DFT results

Task: estimate the r²SCAN result for AlInSc2N4 [P2/m] (+3.6% uniaxial strain parallel to [100]).
Answer: volume 11.2 Å³ per atom

Q: What does rev-vdW-DF2 give for Mg2RbCsCl6 [Fm-3m]?
A: The volume is 26.1 Å³ per atom.

Q: What does r²SCAN give for Ti3Ir [Cmcm]?
A: The volume is 15.6 Å³ per atom.
Experiment gives Ti3Ir (Pm-3n) a volume of 15.71 Å³/atom (diffraction).

Q: What does PET-OMat-S (machine-learned potential) give for In3ZrHf2 [Cmmm]?
A: The volume is 21.8 Å³ per atom.